Relaxed structures from a DFT study of interstitial Fe in WO3 (P21/c)

They can include metastable forms and reference structures, such as a clean host or a free molecule. Learned potentials proposed many of the starting structures, and made any amorphous part.

A periodic cell (FeO48W16, charge +5, net moment 3 μB), relaxed in HSE06 with forces of up to 0.15 eV/Å left:
65
Lattice="0 -10.3897 0 10.5708 0 0.0118 5.0934 -5.1948 7.7434" pbc="T T T"
O 1.484 -3.48 0.02
O 9.297 -1.559 0.041
O 9.447 -6.939 0.092
O 3.952 -1.621 0.102
O 1.262 -8.191 0.185
Fe 0.645 -6.482 0.537
O 2.155 -5.662 1.353
O 10.367 -5.093 1.476
W 6.433 -3.953 1.615
O 2.399 -10.571 1.652
O 4.982 -10.168 1.74
O 10.339 -10.171 1.662
W 6.479 -9.115 1.696
O 7.691 -5.35 1.65
O 4.951 -4.939 1.655
W 1.307 -3.76 1.713
O 7.686 -10.52 1.782
W 1.249 -9.228 1.835
W 9.056 -11.734 2.148
O 10.776 -7.363 2.146
O 7.993 -2.762 2.111
O 10.673 -2.507 2.103
W 3.986 -11.713 2.223
O 2.851 -8.042 2.223
O 5.473 -7.556 2.171
W 3.895 -6.621 2.164
O 2.825 -2.804 2.244
O 5.446 -2.358 2.168
O 8.031 -7.97 2.286
W 8.993 -6.488 2.287
O 9.23 -11.443 3.839
O 11.734 -9.285 3.753
O 3.867 -6.188 3.844
O 11.853 -4.313 3.796
O 6.54 -4.225 3.752
O 3.92 -11.357 3.96
O 6.411 -9.509 3.958
O 9.049 -6.088 3.955
W 6.479 -3.781 5.421
O 10.384 -13.201 5.55
O 5.028 -13.132 5.47
O 7.738 -12.902 5.539
W 11.787 -4.132 5.537
W 6.619 -9.21 5.646
W 11.701 -8.92 5.551
O 10.244 -7.934 5.584
O 7.659 -7.697 5.573
O 12.945 -7.656 5.579
O 12.978 -12.869 5.739
O 5.001 -8.071 5.718
W 9.34 -11.767 6.033
W 14.281 -11.699 5.971
O 10.693 -10.565 5.961
O 8.019 -10.322 5.984
O 13.306 -10.236 6.038
O 10.542 -5.408 6.001
O 5.338 -5.33 6.02
O 13.217 -5.116 5.989
W 4.029 -6.559 6.057
W 8.964 -6.433 6.151
O 7.84 -5.056 6.204
O 5.524 -10.795 6.561
O 11.679 -14.054 7.747
O 9.221 -12.04 7.743
O 11.65 -8.805 7.658

A periodic cell (FeO48W16, charge +4, net moment 4 μB), relaxed in HSE06 with forces of up to 0.28 eV/Å left:
65
Lattice="0 -10.3897 0 10.5708 0 0.0118 5.0934 -5.1948 7.7434" pbc="T T T"
O 9.212 -6.665 0.027
O 3.885 -1.528 0.016
O 1.474 -3.811 0.056
O 9.248 -1.614 0.079
O 5.011 -10.157 1.648
W 1.22 -9.212 1.642
W 6.389 -9.047 1.594
W 6.473 -4.042 1.64
O 7.628 -10.527 1.663
O 10.278 -10.196 1.679
O 2.337 -5.44 1.653
O 4.939 -5.019 1.667
O 2.42 -10.552 1.787
O 7.678 -5.364 1.794
O 10.276 -4.93 1.818
O 10.722 -7.569 2.048
O 5.425 -7.516 2.043
W 11.616 -3.786 1.974
O 5.428 -2.395 2.027
W 8.962 -11.644 2.064
O 8.014 -8.004 2.097
O 8.013 -2.741 2.133
O 10.695 -2.305 2.106
W 3.913 -11.808 2.184
O 2.779 -7.957 2.16
W 9.175 -6.64 2.192
O 2.745 -2.799 2.2
W 3.865 -6.564 2.265
O 6.428 -9.35 3.716
O 11.708 -9.289 3.827
O 6.367 -4.153 3.803
O 11.814 -4.207 3.843
O 3.986 -11.436 3.887
O 9.101 -11.36 3.864
O 9.18 -6.311 3.899
O 3.862 -6.213 3.954
W 6.431 -8.99 5.403
O 7.576 -12.79 5.476
W 11.719 -8.939 5.532
O 7.532 -7.626 5.532
W 6.426 -3.782 5.504
O 10.204 -13.261 5.592
O 12.893 -12.831 5.577
O 4.855 -8.083 5.617
O 12.867 -7.569 5.605
W 11.93 -3.925 5.632
O 4.898 -13.204 5.664
W 9.287 -11.772 5.717
O 10.174 -8.012 5.661
O 10.625 -10.652 5.935
O 13.259 -10.215 5.905
O 7.906 -5.039 5.916
O 7.938 -10.167 5.984
O 5.318 -5.442 6.032
O 10.62 -5.38 6.025
O 13.268 -5.046 6.043
W 14.433 -11.556 6.069
O 5.461 -10.611 6.1
W 14.492 -6.521 6.102
W 9.116 -6.372 6.061
O 11.645 -13.961 7.617
O 8.734 -11.807 7.603
Fe 7.451 -10.561 7.633
O 6.447 -14.047 7.684
O 11.693 -8.931 7.675

A periodic cell (FeO48W16, charge +3, net moment 5 μB), relaxed in HSE06 with forces of up to 0.18 eV/Å left:
65
Lattice="0 -10.3897 0 10.5708 0 0.0118 5.0934 -5.1948 7.7434" pbc="T T T"
O 4.022 -6.734 0.103
O 3.999 -1.669 0.066
O 9.259 -1.614 0.072
O 2.416 -5.393 1.641
W 6.592 -3.869 1.62
O 2.414 -10.571 1.661
O 7.798 -10.536 1.722
O 5.115 -10.245 1.745
O 10.347 -10.196 1.719
W 1.15 -9.06 1.662
W 6.703 -9.142 1.694
O 7.733 -5.321 1.705
O 10.352 -4.978 1.73
O 5.049 -4.922 1.725
W 1.346 -3.978 1.677
W 3.88 -11.53 2.141
O 8.072 -7.907 2.123
O 10.738 -7.577 2.134
W 3.965 -6.63 2.108
O 2.788 -7.971 2.196
O 5.437 -7.613 2.217
W 9.204 -6.432 2.189
O 8.06 -2.754 2.184
O 10.792 -2.373 2.205
W 9.287 -11.797 2.252
O 5.396 -2.495 2.309
O 2.936 -2.933 2.388
Fe 4.37 -3.846 3.509
O 6.537 -9.36 3.836
O 11.823 -9.417 3.79
O 3.918 -5.8 3.773
O 9.185 -11.418 3.948
O 3.834 -11.295 3.858
O 9.195 -6.207 3.899
O 6.4 -4.258 3.872
O 11.754 -4.222 3.866
O 4.798 -13.29 5.272
W 11.91 -9.098 5.497
W 6.442 -8.978 5.532
O 4.961 -7.935 5.538
O 12.984 -7.669 5.488
O 10.183 -13.185 5.633
O 12.879 -12.853 5.578
O 7.601 -12.835 5.624
O 10.303 -8.026 5.602
O 7.658 -7.644 5.591
W 6.638 -3.938 5.635
W 11.689 -3.803 5.559
W 14.495 -11.712 6.029
O 5.334 -10.595 5.987
O 10.616 -10.554 6.035
O 7.923 -10.253 6.046
O 13.226 -10.313 5.999
O 7.945 -5.089 5.972
W 9.144 -11.559 6.099
W 9.262 -6.61 6.09
W 14.401 -6.392 6.136
O 10.57 -5.392 6.083
O 5.292 -5.347 6.097
O 13.164 -5.088 6.052
O 6.355 -13.958 7.673
O 11.696 -14.003 7.741
O 14.446 -12.029 7.733
O 6.44 -8.751 7.731
O 11.75 -8.736 7.675

A periodic cell (FeO48W16, charge +2, net moment 4 μB), relaxed in HSE06 with forces of up to 0.15 eV/Å left:
65
Lattice="0 -10.3897 0 10.5708 0 0.0118 5.0934 -5.1948 7.7434" pbc="T T T"
O 3.939 -6.798 0.037
O 6.496 -3.541 0.017
O 9.288 -6.755 0.071
O 4.061 -1.615 0.074
O 9.233 -1.599 0.059
O 2.417 -10.516 1.734
O 5.079 -10.243 1.723
O 10.357 -10.199 1.708
W 6.555 -9.204 1.662
W 1.112 -8.997 1.685
O 7.716 -5.281 1.733
O 5.029 -4.998 1.746
W 1.257 -4.032 1.654
W 6.438 -3.894 1.713
O 7.773 -10.534 1.763
O 2.45 -5.373 1.751
O 10.329 -5.014 1.781
W 3.728 -11.658 2.131
O 5.437 -7.627 2.143
O 2.776 -2.778 2.083
O 10.769 -2.409 2.119
W 9.256 -11.81 2.218
O 2.742 -7.975 2.177
O 8.008 -7.915 2.169
O 10.669 -7.554 2.181
W 3.933 -6.624 2.228
W 9.063 -6.473 2.246
O 8.055 -2.755 2.218
O 5.53 -2.345 2.413
O 11.801 -4.144 3.843
O 3.838 -11.39 3.877
O 9.227 -11.41 3.918
O 6.524 -9.446 3.862
O 11.762 -9.384 3.864
O 3.9 -6.26 3.931
O 6.536 -4.325 3.893
O 9.083 -6.177 3.957
Fe 6.063 -11.915 4.202
O 4.976 -13.195 5.522
O 7.557 -12.768 5.47
W 11.711 -3.822 5.545
O 10.218 -13.206 5.613
O 12.926 -12.842 5.641
W 6.446 -8.981 5.572
W 11.708 -9.047 5.562
O 4.924 -8.024 5.611
O 10.19 -8.001 5.59
O 12.886 -7.672 5.632
O 7.591 -7.6 5.636
W 6.471 -3.967 5.591
O 5.38 -10.701 5.859
O 7.956 -10.227 6.019
O 10.619 -5.402 6.007
O 13.202 -5.076 6.021
W 9.104 -11.612 6.087
W 14.342 -11.645 6.116
O 10.625 -10.599 6.065
O 13.226 -10.24 6.085
W 9.165 -6.455 6.103
W 14.352 -6.446 6.101
O 5.318 -5.408 6.068
O 7.963 -5.024 6.128
O 11.702 -14.05 7.703
O 6.367 -13.933 7.714
O 6.367 -8.929 7.668

A periodic cell (FeO48W16, charge +1, net moment 3 μB), relaxed in HSE06 with forces of up to 0.15 eV/Å left:
65
Lattice="0 -10.3897 0 10.5708 0 0.0118 5.0934 -5.1948 7.7434" pbc="T T T"
O 1.302 -8.534 0.031
O 3.987 -6.792 0.006
O 3.941 -1.668 0.05
O 9.238 -1.544 0.038
Fe 0.874 -6.506 0.291
O 2.418 -5.416 1.569
O 10.455 -5.167 1.57
O 2.494 -10.529 1.674
O 5.114 -10.284 1.695
O 10.436 -10.281 1.718
W 1.303 -9.153 1.748
W 6.526 -9.037 1.664
O 7.807 -5.302 1.698
O 5.108 -5.065 1.724
W 6.563 -3.916 1.651
W 1.283 -3.782 1.693
O 7.781 -10.458 1.769
O 5.349 -7.658 2.124
O 10.613 -2.514 2.116
W 3.993 -11.682 2.204
W 9.124 -11.656 2.197
O 2.73 -7.934 2.209
O 7.965 -7.885 2.202
O 10.653 -7.653 2.178
W 3.885 -6.472 2.198
O 2.723 -2.746 2.205
O 7.964 -2.693 2.16
O 5.368 -2.494 2.168
W 9.169 -6.496 2.251
O 11.816 -9.386 3.833
O 11.749 -4.276 3.818
O 6.564 -4.223 3.843
O 3.92 -11.354 3.924
O 9.21 -11.383 3.911
O 6.412 -9.44 3.863
O 3.886 -6.139 3.906
O 9.144 -6.136 3.943
O 5.007 -13.145 5.525
W 11.755 -8.964 5.542
W 11.607 -4.021 5.538
W 6.488 -3.793 5.518
O 10.282 -13.179 5.559
O 12.9 -12.86 5.575
O 7.684 -12.838 5.573
W 6.355 -9.146 5.567
O 4.972 -7.97 5.608
O 10.266 -7.968 5.571
O 7.634 -7.685 5.576
O 12.951 -7.627 5.574
W 14.217 -11.743 5.997
O 10.679 -10.57 6.04
O 7.984 -10.234 6
O 13.268 -10.227 6.034
O 10.578 -5.431 6.018
O 13.226 -5.027 6.007
W 9.191 -11.589 6.057
W 8.952 -6.53 6.093
W 14.444 -6.381 6.086
O 5.343 -5.332 6.075
O 7.916 -5.056 6.127
O 5.427 -10.643 6.195
O 11.685 -14.006 7.688
O 14.368 -12.074 7.733
O 11.698 -8.793 7.684
O 6.457 -8.73 7.715

A periodic cell (FeO48W16, charge +6, net moment 4 μB), relaxed in HSE06 with forces of up to 0.19 eV/Å left:
65
Lattice="0 -10.3897 0 10.5708 0 0.0118 5.0934 -5.1948 7.7434" pbc="T T T"
O 4.109 -6.831 0.02
O 1.42 -3.444 0.015
O 9.342 -1.595 0.032
O 9.454 -6.91 0.068
O 3.987 -1.601 0.074
O 1.271 -8.184 0.196
Fe 0.655 -6.465 0.569
O 2.134 -5.642 1.334
O 10.359 -5.096 1.479
O 2.407 -10.557 1.637
O 7.666 -5.337 1.633
W 6.399 -3.93 1.599
O 7.689 -10.523 1.702
O 4.993 -10.153 1.731
O 10.336 -10.174 1.659
W 6.515 -9.111 1.65
O 4.934 -4.933 1.657
W 1.316 -3.727 1.71
W 1.244 -9.227 1.818
O 10.762 -7.361 2.146
O 7.977 -2.754 2.103
W 3.994 -11.668 2.221
W 9.051 -11.74 2.164
O 2.835 -8.024 2.24
O 8.032 -7.968 2.248
O 5.478 -7.566 2.185
W 3.917 -6.636 2.185
O 2.818 -2.771 2.208
O 10.656 -2.511 2.161
O 5.435 -2.349 2.168
W 8.96 -6.456 2.265
O 6.545 -4.227 3.749
O 9.135 -11.384 3.845
O 11.728 -9.286 3.75
O 11.925 -4.341 3.791
O 6.449 -9.537 3.935
O 3.871 -6.177 3.861
O 9.012 -6.075 3.936
O 3.918 -11.338 3.956
O 10.441 -13.074 5.433
W 6.486 -3.798 5.413
O 5.076 -13.109 5.468
W 11.699 -8.918 5.534
W 11.858 -4.149 5.523
O 7.834 -12.957 5.552
W 6.512 -9.173 5.613
O 4.981 -8.079 5.638
O 10.275 -7.872 5.566
O 7.658 -7.722 5.577
O 12.964 -7.678 5.574
O 12.982 -12.891 5.703
O 10.671 -10.58 5.933
O 10.471 -5.252 5.943
W 14.286 -11.678 5.976
O 13.266 -10.258 6.042
O 5.32 -5.317 6.009
O 13.213 -5.163 6.036
W 9.197 -11.631 6.078
O 7.988 -10.279 6.095
W 4.021 -6.556 6.057
W 8.946 -6.437 6.131
O 7.793 -5.089 6.211
O 5.493 -10.736 6.47
O 11.615 -8.803 7.638
O 11.671 -14.02 7.704

A periodic cell (FeO48W16, charge +4, net moment 2 μB), relaxed in HSE06 with forces of up to 0.16 eV/Å left:
65
Lattice="0 -10.3897 0 10.5708 0 0.0118 5.0934 -5.1948 7.7434" pbc="T T T"
O 1.487 -3.519 0.019
O 9.456 -6.938 0.051
O 3.935 -1.649 0.095
O 9.293 -1.539 0.055
O 1.268 -8.241 0.166
Fe 0.603 -6.517 0.514
O 10.397 -5.127 1.444
O 2.249 -5.616 1.478
O 2.406 -10.566 1.641
O 7.728 -5.371 1.645
W 6.482 -3.965 1.622
O 4.986 -10.185 1.726
O 10.344 -10.164 1.676
W 6.425 -9.054 1.704
O 5.008 -4.955 1.676
W 1.287 -3.77 1.719
O 7.676 -10.52 1.822
W 1.258 -9.217 1.806
O 5.458 -7.553 2.133
O 10.779 -7.391 2.146
O 8.01 -2.768 2.122
O 10.669 -2.511 2.094
W 3.988 -11.735 2.21
W 9.024 -11.692 2.153
O 2.866 -8.05 2.238
W 3.803 -6.553 2.166
O 2.812 -2.8 2.246
O 5.448 -2.376 2.169
O 8.036 -7.989 2.283
W 9.026 -6.523 2.286
O 11.754 -9.294 3.767
O 11.811 -4.32 3.807
O 6.578 -4.23 3.777
O 3.907 -11.362 3.941
O 9.245 -11.439 3.852
O 3.861 -6.161 3.855
O 6.368 -9.511 3.956
O 9.055 -6.105 3.951
W 6.492 -3.768 5.44
O 5.038 -13.121 5.451
O 7.739 -12.874 5.545
W 11.717 -8.916 5.538
O 10.382 -13.193 5.575
O 10.254 -7.933 5.583
O 7.636 -7.693 5.596
O 12.957 -7.641 5.58
W 11.761 -4.17 5.552
O 12.964 -12.869 5.715
W 6.572 -9.288 5.656
O 5.011 -8.025 5.719
W 9.358 -11.764 6.031
W 14.26 -11.707 5.951
O 10.701 -10.556 5.977
O 8.038 -10.287 5.952
O 13.297 -10.233 6.033
O 10.539 -5.427 5.996
O 5.344 -5.309 6.035
O 13.227 -5.094 5.996
W 4.036 -6.543 6.067
W 8.912 -6.482 6.14
O 7.858 -5.044 6.201
O 5.508 -10.739 6.464
O 11.679 -14.057 7.745
O 9.196 -12.011 7.745
O 11.675 -8.802 7.668

A periodic cell (FeO48W16, charge +4, net moment 4 μB), relaxed in HSE06 with forces of up to 0.17 eV/Å left:
65
Lattice="0 -10.3897 0 10.5708 0 0.0118 5.0934 -5.1948 7.7434" pbc="T T T"
O 9.258 -6.924 0.033
O 1.48 -3.54 0.027
O 3.931 -1.64 0.087
O 9.273 -1.549 0.053
O 1.293 -8.249 0.158
Fe 0.73 -6.524 0.516
O 2.309 -5.57 1.513
O 10.418 -5.155 1.453
W 6.481 -3.948 1.627
O 2.422 -10.57 1.651
O 5.003 -10.173 1.698
O 10.359 -10.186 1.661
W 6.453 -9.057 1.685
O 7.736 -5.335 1.675
O 5.021 -4.957 1.686
W 1.325 -3.747 1.738
O 7.689 -10.517 1.81
W 1.269 -9.244 1.849
O 5.475 -7.552 2.12
O 10.768 -7.418 2.117
O 8.012 -2.767 2.139
O 10.672 -2.51 2.093
W 4.016 -11.71 2.223
W 9.037 -11.699 2.152
O 2.859 -8.029 2.237
W 3.845 -6.558 2.185
O 5.468 -2.365 2.159
O 8.042 -7.979 2.283
W 9.031 -6.508 2.269
O 2.82 -2.783 2.256
O 9.247 -11.431 3.848
O 11.748 -9.294 3.756
O 11.782 -4.348 3.781
O 6.536 -4.2 3.79
O 3.946 -11.351 3.929
O 6.372 -9.504 3.947
O 3.898 -6.181 3.879
O 9.079 -6.116 3.943
O 4.998 -13.133 5.511
O 7.7 -12.839 5.546
W 11.753 -4.175 5.528
W 6.474 -3.763 5.462
O 10.34 -13.22 5.579
O 12.901 -12.877 5.592
W 11.721 -8.928 5.569
O 10.259 -7.942 5.592
O 7.624 -7.682 5.612
O 12.952 -7.646 5.582
W 6.548 -9.304 5.656
O 5.01 -8.027 5.722
W 9.343 -11.772 6.029
W 14.198 -11.757 6.02
O 10.692 -10.567 5.971
O 8.036 -10.27 5.951
O 13.275 -10.238 6.003
O 10.548 -5.435 5.998
O 13.232 -5.091 5.971
W 4.033 -6.541 6.069
W 8.897 -6.483 6.133
O 5.35 -5.314 6.061
O 7.87 -5.016 6.18
O 5.51 -10.754 6.459
O 11.71 -14.047 7.73
O 9.179 -12.008 7.742
O 11.68 -8.805 7.664

A periodic cell (FeO48W16, charge +5, net moment 3 μB), relaxed in DD-RSH-CAM with forces of up to 0.27 eV/Å left:
65
Lattice="0 -10.3897 0 10.5708 0 0.0118 5.0934 -5.1948 7.7434" pbc="T T T"
O 9.271 -1.515 0.031
O 3.95 -1.583 0.104
O 1.284 -8.473 0.166
Fe 0.834 -6.617 0.437
O 2.2 -5.54 1.512
O 10.411 -5.104 1.606
W 6.497 -3.997 1.633
O 5.032 -10.196 1.728
O 10.368 -10.244 1.734
W 6.512 -9.104 1.665
O 7.809 -5.311 1.706
O 5.042 -4.997 1.726
W 1.418 -3.697 1.701
O 2.441 -10.578 1.753
O 7.719 -10.513 1.815
W 1.26 -9.281 1.84
O 10.674 -2.527 2.04
O 5.408 -7.611 2.062
O 10.687 -7.426 2.115
O 7.992 -2.752 2.092
O 5.457 -2.401 2.138
W 9.072 -11.752 2.165
W 4.078 -11.686 2.238
O 2.781 -7.98 2.193
W 3.873 -6.602 2.18
O 2.854 -2.768 2.222
O 7.983 -7.972 2.264
W 9.038 -6.568 2.323
O 11.734 -9.246 3.799
O 6.519 -4.159 3.824
O 11.788 -4.248 3.791
O 9.209 -11.519 3.856
O 6.403 -9.381 3.873
O 3.896 -6.248 3.863
O 3.981 -11.4 3.952
O 9.084 -6.16 3.973
W 6.638 -9.083 5.541
O 7.726 -7.674 5.54
W 11.764 -4.12 5.511
W 6.468 -3.786 5.493
O 10.35 -13.179 5.646
O 5.072 -13.026 5.6
O 7.726 -12.928 5.617
O 12.902 -12.922 5.633
W 11.706 -8.923 5.559
O 10.287 -7.892 5.649
O 12.97 -7.69 5.629
O 5.029 -8.023 5.74
O 10.589 -10.517 5.947
O 7.863 -10.365 5.898
O 13.161 -5.147 5.919
W 9.303 -11.755 6.035
W 14.164 -11.773 5.98
O 13.229 -10.286 5.973
O 10.511 -5.363 6.01
O 5.266 -5.289 6.009
W 3.995 -6.546 6.064
W 9.001 -6.407 6.17
O 7.815 -5.094 6.158
O 5.468 -10.633 6.382
O 11.735 -14.089 7.726
O 14.465 -11.993 7.734
O 9.107 -11.935 7.741
O 11.668 -8.886 7.686
O 6.586 -8.727 7.738

A periodic cell (FeO48W16, charge +4, net moment 4 μB), relaxed in DD-RSH-CAM with forces of up to 0.18 eV/Å left:
65
Lattice="0 -10.3897 0 10.5708 0 0.0118 5.0934 -5.1948 7.7434" pbc="T T T"
O 9.206 -6.596 0.017
O 1.445 -3.84 0.058
O 9.245 -1.534 0.075
W 6.391 -9.057 1.6
W 6.479 -4.046 1.648
O 7.678 -10.478 1.726
O 5.061 -10.197 1.688
O 10.324 -10.235 1.735
W 1.225 -9.22 1.654
O 2.391 -5.396 1.686
O 4.986 -5.058 1.717
O 2.461 -10.507 1.836
O 7.718 -5.315 1.848
O 10.323 -4.975 1.85
O 7.975 -7.957 2.043
O 5.387 -7.558 1.992
O 10.684 -7.603 1.993
W 11.609 -3.785 1.978
O 5.386 -2.433 1.977
W 8.963 -11.641 2.064
O 2.741 -7.918 2.12
O 2.709 -2.759 2.144
O 7.975 -2.694 2.077
O 10.649 -2.346 2.062
W 3.91 -11.811 2.178
W 9.174 -6.643 2.186
W 3.867 -6.576 2.266
O 6.425 -9.28 3.727
O 11.702 -9.22 3.837
O 6.361 -4.08 3.814
O 11.813 -4.136 3.84
O 3.985 -11.506 3.873
O 9.098 -11.434 3.865
O 9.186 -6.38 3.885
O 3.868 -6.283 3.948
W 6.434 -8.981 5.408
O 7.607 -12.828 5.535
W 11.72 -8.936 5.535
W 6.426 -3.778 5.508
O 10.246 -13.223 5.635
O 12.923 -12.877 5.629
O 7.572 -7.667 5.577
W 11.927 -3.929 5.632
O 4.936 -13.169 5.714
W 9.294 -11.773 5.712
O 4.895 -8.042 5.668
O 10.213 -7.975 5.712
O 12.906 -7.616 5.659
O 10.583 -10.609 5.892
O 13.218 -10.258 5.852
O 7.861 -5.084 5.861
O 5.402 -10.57 6.04
O 7.894 -10.213 5.956
W 9.108 -6.364 6.047
O 5.268 -5.402 5.994
O 10.571 -5.341 5.967
O 13.217 -5.096 5.981
W 14.423 -11.55 6.06
W 14.49 -6.513 6.098
O 11.649 -14.045 7.622
O 8.784 -11.778 7.607
Fe 7.472 -10.561 7.648
O 6.445 -14.118 7.699
O 11.693 -9.001 7.686
O 8.98 -6.648 7.744

A periodic cell (FeO48W16, charge +3, net moment 5 μB), relaxed in DD-RSH-CAM with forces of up to 0.12 eV/Å left:
65
Lattice="0 -10.3897 0 10.5708 0 0.0118 5.0934 -5.1948 7.7434" pbc="T T T"
O 6.6 -8.871 0.009
O 1.353 -3.595 0.008
O 4.019 -6.675 0.094
O 4.021 -1.637 0.064
O 9.241 -1.559 0.066
W 6.608 -3.864 1.613
O 2.454 -10.545 1.683
O 10.394 -10.227 1.749
W 1.156 -9.06 1.667
W 6.702 -9.137 1.701
O 2.429 -5.375 1.667
O 7.767 -5.278 1.741
W 1.353 -3.976 1.687
O 7.837 -10.483 1.783
O 5.153 -10.275 1.78
O 10.384 -5.007 1.766
O 5.075 -4.923 1.757
W 3.89 -11.531 2.141
O 8.037 -7.858 2.072
O 10.708 -7.612 2.099
W 3.96 -6.623 2.096
O 8.034 -2.709 2.141
O 2.764 -7.936 2.168
O 5.408 -7.626 2.172
W 9.209 -6.432 2.188
O 10.76 -2.4 2.164
W 9.292 -11.792 2.25
O 5.389 -2.516 2.298
O 2.93 -2.923 2.369
Fe 4.394 -3.854 3.489
O 3.92 -5.82 3.748
O 3.825 -11.322 3.845
O 11.824 -9.376 3.798
O 6.527 -9.292 3.844
O 9.196 -11.47 3.937
O 9.198 -6.259 3.885
O 6.388 -4.237 3.895
O 11.735 -4.168 3.878
O 4.805 -13.264 5.272
W 11.921 -9.112 5.497
W 6.441 -8.973 5.535
O 13.02 -7.715 5.527
O 12.893 -12.889 5.62
O 10.345 -7.99 5.635
O 4.999 -7.9 5.586
O 7.694 -7.69 5.637
W 6.641 -3.958 5.647
W 11.682 -3.799 5.566
O 10.208 -13.151 5.676
O 7.628 -12.886 5.661
O 5.295 -10.565 5.947
O 7.904 -5.137 5.95
W 14.504 -11.72 6.013
O 10.566 -10.516 6
O 13.185 -10.359 5.958
O 7.877 -10.303 5.998
O 10.521 -5.359 6.049
O 13.121 -5.127 6.01
W 9.137 -11.554 6.096
W 9.271 -6.617 6.094
W 14.386 -6.387 6.138
O 5.242 -5.313 6.083
O 6.358 -14.005 7.686
O 14.461 -11.997 7.707
O 11.752 -8.782 7.676

A periodic cell (FeO48W16, charge +2, net moment 4 μB), relaxed in DD-RSH-CAM with forces of up to 0.15 eV/Å left:
65
Lattice="0 -10.3897 0 10.5708 0 0.0118 5.0934 -5.1948 7.7434" pbc="T T T"
O 3.929 -6.741 0.029
O 6.495 -3.597 0.028
O 9.303 -6.689 0.058
O 4.078 -1.555 0.069
O 9.226 -1.528 0.055
O 10.397 -10.236 1.747
W 6.559 -9.204 1.669
W 11.675 -9.002 1.697
W 1.26 -4.037 1.663
W 6.431 -3.892 1.718
O 2.459 -10.471 1.765
O 7.798 -10.495 1.83
O 5.12 -10.271 1.778
O 2.493 -5.324 1.806
O 7.758 -5.234 1.784
O 10.377 -5.06 1.829
O 5.071 -5.03 1.787
O 2.739 -2.731 2.033
W 3.726 -11.651 2.123
O 2.701 -7.929 2.138
O 7.971 -7.873 2.112
O 5.396 -7.658 2.098
O 10.625 -7.597 2.141
O 10.727 -2.449 2.08
W 9.254 -11.813 2.214
W 3.927 -6.627 2.226
W 9.052 -6.466 2.241
O 8.023 -2.713 2.183
O 5.51 -2.369 2.382
O 9.231 -11.471 3.91
O 3.845 -11.444 3.86
O 6.517 -9.384 3.876
O 11.757 -9.33 3.871
O 3.907 -6.327 3.923
O 9.076 -6.242 3.947
O 6.532 -4.262 3.907
O 11.796 -4.08 3.852
Fe 6.075 -11.878 4.153
O 5.012 -13.158 5.548
O 7.584 -12.8 5.505
W 11.716 -3.815 5.549
W 11.711 -9.056 5.564
W 6.449 -8.979 5.586
O 10.23 -7.968 5.627
W 6.472 -3.966 5.602
O 10.258 -13.173 5.659
O 12.968 -12.894 5.691
O 4.958 -7.998 5.665
O 12.922 -7.722 5.679
O 7.62 -7.638 5.691
O 5.354 -10.676 5.811
O 10.583 -10.566 6.026
O 7.926 -10.261 5.97
O 13.192 -10.293 6.023
O 5.274 -5.373 6.024
O 10.575 -5.368 5.961
O 13.16 -5.128 5.965
W 14.354 -11.651 6.108
W 9.093 -11.616 6.082
W 9.171 -6.458 6.101
W 14.345 -6.448 6.099
O 7.927 -5.064 6.089
O 11.701 -14.125 7.712
O 6.352 -13.984 7.722
O 6.364 -8.999 7.685

A periodic cell (FeO48W16, charge +1, net moment 3 μB), relaxed in DD-RSH-CAM with forces of up to 0.17 eV/Å left:
65
Lattice="0 -10.3897 0 10.5708 0 0.0118 5.0934 -5.1948 7.7434" pbc="T T T"
O 1.295 -8.586 0.036
O 3.928 -1.605 0.044
O 9.238 -1.469 0.031
Fe 0.855 -6.527 0.271
O 10.499 -5.21 1.599
O 2.536 -10.479 1.72
O 5.164 -10.331 1.737
W 6.529 -9.047 1.665
O 2.479 -5.349 1.655
O 7.854 -5.253 1.746
W 6.567 -3.918 1.651
W 1.282 -3.788 1.697
O 7.826 -10.415 1.833
O 10.482 -10.321 1.76
W 1.303 -9.154 1.75
O 5.169 -5.112 1.769
O 5.309 -7.706 2.062
O 10.609 -7.688 2.125
O 7.926 -2.647 2.104
O 10.573 -2.553 2.056
O 5.32 -2.537 2.111
W 3.993 -11.688 2.199
W 9.13 -11.661 2.195
O 2.687 -7.882 2.163
O 7.929 -7.841 2.155
W 3.894 -6.475 2.202
W 9.166 -6.5 2.249
O 2.675 -2.69 2.171
O 11.806 -9.307 3.841
O 11.716 -4.212 3.83
O 6.56 -4.149 3.848
O 9.22 -11.464 3.903
O 3.934 -11.415 3.917
O 6.386 -9.379 3.876
O 3.913 -6.213 3.907
O 9.152 -6.202 3.938
W 11.756 -8.951 5.548
W 11.6 -4.026 5.544
W 6.49 -3.785 5.521
O 5.039 -13.111 5.571
O 10.315 -13.147 5.63
O 7.705 -12.866 5.627
O 12.926 -12.896 5.607
W 6.352 -9.156 5.575
O 10.303 -7.925 5.62
O 7.667 -7.72 5.617
O 12.984 -7.662 5.626
O 5.01 -7.94 5.672
O 7.952 -10.268 5.939
O 13.19 -5.067 5.946
W 14.208 -11.748 5.982
O 10.637 -10.53 5.995
O 13.235 -10.264 5.973
O 10.536 -5.396 5.982
O 5.307 -5.297 6.036
W 9.194 -11.587 6.051
W 8.939 -6.533 6.09
W 14.449 -6.378 6.082
O 7.881 -5.087 6.076
O 5.4 -10.623 6.167
O 11.701 -14.081 7.699
O 14.378 -12.019 7.713
O 9.068 -11.907 7.743
O 11.701 -8.86 7.688
O 6.47 -8.807 7.724
